Computed values

Task: estimate the r2SCAN+SOC result for AgCuAl4 in C2/m, monoclinic.
Answer: DOS within ~0.2 eV of E_F 0.332 states/eV per atom

Q: What does r2SCAN meta-GGA give for Rh6MnCuGa8 in I4/mmm, tetragonal?
A: The DOS within ~0.4 eV of E_F is 0.367 states/eV per atom, the spin polarization P close to the Fermi level is -13.28 % and the maximum atom-resolved spin moment is 3.012 Bohr magnetons.

Q: What does r2SCAN meta-GGA give for Pb3Sn3S4Se2 in P3m1, trigonal (under uniaxial strain of -1% in the [11-20] direction) (remark: doubtful: the cells may differ in a second way, such as a distortion that only some of them made, so their differences needn't come from the stated change)?
A: The cell parameter a is 4.266 Å, the length of lattice vector c is 20.73 Å, the calculated density is 6.532 g/cc, the average distance from each atom to its closest neighbor is 2.836 Å, the minimum first-shell distance around Pb is 2.872 Å and the first-shell Pb bond distance (max.) is 3.141 Å.

Q: What does PET-MAD-S 1.6 (machine-learned potential) give for PbCd2SnS4 in Pmmm, orthorhombic?
A: The G_VRH is 28.51 GPa, the E_VRH is 73.74 GPa, the ν (Hill average) is 0.293, the v_L (polycrystal) is 3.990 km s⁻¹, the S-wave velocity of the polycrystalline material is 2.157 km s⁻¹ and the θ_D^el is 252.0 K.

Task: estimate the SevenNet-0 (machine-learned potential) result for SrNi2Si2 in I4/mmm, tetragonal.
Answer: ΔE_f -0.6 eV per atom

Q: What does r2SCAN meta-GGA give for Pd7PbP2 in I4/mmm (+2.4% biaxial strain in the (001) plane, other dimensions held)?
A: The strain energy per atom is 19.82 meV per atom and the average in-plane stress (tensile positive) is 7.752 GPa.

Task: estimate the r2SCAN meta-GGA result for Al5S6 in C2/m, monoclinic (keeping the Sc5S6 lattice).
Answer: DOS within ~0.4 eV of E_F 0.222 states/eV per atom

Q: What does DFT (PBEsol) give for HfZr5C3N3 in Cm (-1.2% biaxial strain in the (001) plane)?
A: The V/N is 12 Å^3/atom.

Q: What does HSE06 hybrid DFT give for Cu2SiSeS2 in Cc, monoclinic?
A: The CBM effective mass is 0.24 m0.

Q: What does DFT (PBEsol) give for Ag6PO5Br in F-43m?
A: The V/N is 16 Å^3/atom.

Task: estimate the r2SCAN+D3(BJ) result for VTaCTe2 in P3m1, trigonal.
Answer: calculated density 9.008 g/cc, average distance from each atom to its closest neighbor 2.412 Å, cell parameter a 3.333 Å, length of lattice vector c 9.566 Å and mean distance between the tellurium site and the 3 closest atoms 2.757 Å

Q: What does r2SCAN meta-GGA give for ordered Ba0.5Sr0.5ZnSn in P-3m1, trigonal?
A: The V/N is 30 Å^3/atom.

Q: What does MACE-MPA-0 (machine-learned potential) give for LaSH in P-6m2, hexagonal?
A: The bulk modulus B is 79 GPa.

Task: estimate the HSE06 hybrid DFT result for PdAgSn4 in P4/mmm.
Answer: DOS within ~0.2 eV of E_F 0.352 states/eV per atom

Q: What does SevenNet-l3i5 (machine-learned potential) give for ScBiIn2O6 in P-6m2, hexagonal?
A: The bulk modulus B is 137 GPa.

Task: estimate the SCAN+rVV10 result for LuMn2Si2 in I4/mmm, tetragonal (remark: doubtful: it includes the strain energy of another functional's geometry).
Answer: ΔE_f -0.6 eV per atom

Q: What does PET-OMat-S (machine-learned potential) give for MnCoGe in P-62m, hexagonal?
A: The G_VRH is 60.87 GPa, the E_VRH is 160.1 GPa, the elastic modulus C11 is 216.3 GPa, the elastic modulus C12 is 93.35 GPa, the elastic modulus C13 is 117.8 GPa and the elastic modulus C33 is 209.5 GPa.

Q: What does r2SCAN+rVV10 give for MnS6F2 in C2/m, monoclinic (biaxial ε_∥ = -3.6%, (010) plane)?
A: The first-shell Mn bond distance (max.) is 2.129 Å and the ε_⊥ (normal to the (010) plane) is 3.509 %.

Task: estimate the r2SCAN meta-GGA result for MgTa2O6 in C2/m, monoclinic.
Answer: onset of the high-absorption region (α ≥ 10/μm) 5.253 eV, spectral reflectance at 589 nm 12.50 %, refractive index at a wavelength of 589 nm 2.094, imaginary part of the refractive index at 589 nm 0.000, refractive index at a wavelength of 193 nm 2.645 and imaginary part of the refractive index at 193 nm 1.486
Measurements on MgTa2O6 (P42/mnm) find a refractive index of 2.07 (in the basal plane, direct focusing in a polarizing microscope).

Q: What does r2SCAN+D3(BJ) give for ordered GaSe0.5S0.5 in P-6m2, hexagonal (remark: without LO-TO splitting)?
A: The highest optical phonon frequency at Γ is 353 cm⁻¹.
In experiments on GaSe0.5S0.5 (alloy, layered hexagonal, P63/mmc), the highest zone-centre phonon is 340 cm⁻¹ (Raman spectroscopy).

Q: What does MACE-MPA-0 (machine-learned potential) give for NiCu7 in I4/mmm, tetragonal?
A: The lowest optical phonon frequency at Γ (imaginary shown as negative) is 121.1 cm⁻¹.

Q: What does MACE-MPA-0 (machine-learned potential) give for Hf4CO2N in P4/mmm, tetragonal (remark: without LO-TO splitting)?
A: The highest optical phonon frequency at Γ is 509 cm⁻¹.

Q: What does HISS give for Pb2CdSeTe2 in I4/mmm, tetragonal?
A: The computed energy gap is 0.4 eV.

Task: estimate the HSE06 hybrid DFT result for Ti2SnPtS8 in P3m1, trigonal (biaxial ε_∥ = -2.4%, (0001) plane).
Answer: computed minimum direct energy gap 1.216 eV